Simulation summary

According to DFT (LDA), chalcopyrite lithium gallium telluride has a unit-cell parameter a of 6.218 Å and a unit-cell edge length c of 11.646 Å. Experimentally, LiGaTe2 (I-42d) has a = 6.338, c = 11.701 Å (chalcopyrite, 300 K, powder XRD).
At the r²SCAN0 level, boron subphosphide [R-3m] shows a unit-cell parameter a of 5.960 Å and a unit-cell edge length c of 11.781 Å. When it is measured, a = 5.99, c = 11.84 Å (rhombohedral).
According to hybrid DFT (HSE06), alpha-bismuth(III) oxide has a unit-cell parameter a of 5.831 Å, a unit-cell parameter b of 8.426 Å, a unit-cell edge length c of 7.549 Å and a unit-cell angle β of 113.10 degrees. In the lab, it shows a = 5.849, b = 8.166, c = 7.51 Å (monoclinic alpha, P21/c setting, on the paper's own axes).
At the PBE+D3 level, Sm2Ti2O5S2 [I4/mmm] shows a unit-cell parameter a of 3.812 Å and a unit-cell edge length c of 23.010 Å. In the lab, it shows a = 3.819, c = 22.964 Å (diffraction).
According to optB86b-vdW, Ba2V4Te3O18 [C2/c] has a unit-cell parameter a of 19.913 Å, a unit-cell parameter b of 5.554 Å, a unit-cell edge length c of 14.752 Å and a unit-cell angle β of 98.89 degrees.
According to revTPSS, NiSO4·H2O [C2/c] has a unit-cell parameter a of 6.769 Å, a unit-cell parameter b of 7.782 Å, a unit-cell edge length c of 7.433 Å and a unit-cell angle β of 116.54 degrees. Experimentally, it has a = 6.829, b = 7.605, c = 7.463 Å (monoclinic kieserite type (alpha), single crystal, 293 K, C2/c setting, single-crystal XRD, on the paper's own axes).
At the rVV10 level, skutterudite cobalt triarsenide shows a unit-cell parameter a of 8.367 Å. In experiments on it, a = 8.204 Å.
At the MS2 level, CaMg2 [P63/mmc] shows a unit-cell parameter a of 6.236 Å and a unit-cell edge length c of 10.000 Å. As measured, it has a = 6.22, c = 10.1 Å (MgZn2 type (C14)).
At the PBE0 level, scheelite-type sodium periodate shows a unit-cell parameter a of 5.374 Å and a unit-cell edge length c of 11.960 Å. As measured, it has a = 5.32, c = 11.93 Å (scheelite type).
According to r²SCAN+D3, titanium silicocarbide MAX phase has a unit-cell parameter a of 3.051 Å and a unit-cell edge length c of 17.593 Å. In the lab, it shows a = 3.067, c = 17.671 Å (312 MAX phase).
At the r²SCAN+rVV10 level, cubic Laves phase YIr2 shows a unit-cell parameter a of 7.515 Å. In the lab, it shows a = 7.524 Å (C15 Cu2Mg type).
At the r²SCAN+D4 level, wurtzite indium(III) nitride [P6_3mc] shows a unit-cell parameter a of 3.538 Å and a unit-cell edge length c of 5.705 Å. As measured, it has a = 3.54, c = 5.74 Å (wurtzite).
At the r²SCAN0 level, K2B4O7 [P-1] shows a unit-cell parameter a of 6.471 Å, a unit-cell parameter b of 9.558 Å, a unit-cell edge length c of 10.350 Å, an interaxial angle alpha of 89.31 degrees, a unit-cell angle β of 77.36 degrees and a lattice angle γ of 78.81 degrees.
At the r²SCAN-L level, GaNb4S8 [F-43m] shows a unit-cell parameter a of 10.054 Å. In experiments on it, a = 9.985 Å (293 K, diffraction).
According to PBE+D3, CsNbB2O6 [Pmn2_1] has a unit-cell parameter a of 7.598 Å, a unit-cell parameter b of 4.011 Å and a unit-cell edge length c of 9.774 Å. Experiment gives CsNbB2O6 (Pmn21) a = 7.527, b = 3.988, c = 9.717 Å (diffraction, on the paper's own axes).
According to LAK, ErBiW2O9 [Pnma] has a unit-cell parameter a of 31.964 Å, a unit-cell parameter b of 5.667 Å and a unit-cell edge length c of 3.992 Å. In experiments on it, a = 32.112, b = 5.64, c = 3.958 Å (293 K, diffraction, on the paper's own axes).